LaNiO6Cl (space group P312, #149) was studied in r2SCAN+rVV10 (remark: not the ground state), where its maximum site-projected spin moment equals 1.633 μ_B.
KRhF6 (space group R-3) (-2% biaxial strain in the (10-10) plane) was studied in HSE06, where its maximum site-projected spin moment equals 1.356 μ_B.
Within r²SCAN, CsRuO3 (space group P2_1/c, #14) (remark: not the ground state; doubtful) is found to have a maximum site-projected spin moment of 0.640 μ_B.
Within PBEsol, TiMnO3 (space group R3c) (remark: not the ground state) is found to have a maximum site-projected spin moment of 3.917 μ_B. Measurements on it find an ordered moment of 3.9 μB (for Mn, at 2 K, by neutron diffraction).